HCoO2 (space group Pnnm)
functional: r2SCAN
theoretical energy gap: 1.2 eV

PbSe (space group Pm-3m)
functional: HSE03
theoretical energy gap: 0.0 eV
lab value: PbSe (phase not stated): band gap 0.26 eV (direct, at L point)

PbSb2O6 (space group R-3m)
functional: MS2
theoretical energy gap: 2.5 eV
lab value: PbSb2O6 (P-31m): band gap 3.54 eV (powder, UV-vis diffuse reflectance)

RuCuAl4 (space group P4/nmm), -1% biaxial strain in the (001) plane
functional: PW91
theoretical energy gap: 0.0 eV

wurtzite AlAs (space group P63mc)
functional: HSE06+D3(BJ)
theoretical energy gap: 2.4 eV
lab value: AlAs (zincblende, F-43m): band gap 2.15 eV (300 K, indirect)

Y2ScIn3N6 (space group C2)
functional: GW (G₀W₀@PBE)
theoretical energy gap: 1.8 eV

γ-CuBr (space group F-43m)
functional: GW (G₀W₀@LDA)
theoretical energy gap: 1.4 eV
lab value: band gap 3.07 eV

BaAl2ZrO6 (space group P4/mmm)
functional: HSE06@PBE
theoretical energy gap: 3.6 eV